Calculated properties

InAl2P2As in P3m1 / revPBE+D3(BJ) / directionally averaged hole effective mass (harmonic mean): 0.281 m₀
ZnTe in F-43m, at 1.5 GPa / SevenNet-l3i5+D3(BJ) (machine-learned potential) / cell volume per atom: 27.5 Å³ per atom [experiment: ZnTe (F-43m) at ambient pressure: volume = 28.22 Å³/atom (diffraction)]
TiNbMoC2 in R3m / DFT (r2SCAN) / cell volume per atom: 12.2 Å³ per atom
rocksalt PbTe in Fm-3m / DFT (PBEsol) / crystal density: 8.341 g/cc / mean NN distance: 3.218 Å / lattice constant a: 6.436 Å / average distance from the Te site to its 6 nearest neighbors: 3.218 Å [experiment: density = 8.16 g/cm³ (300 K), a = 6.46 Å (single crystal, 300 K)]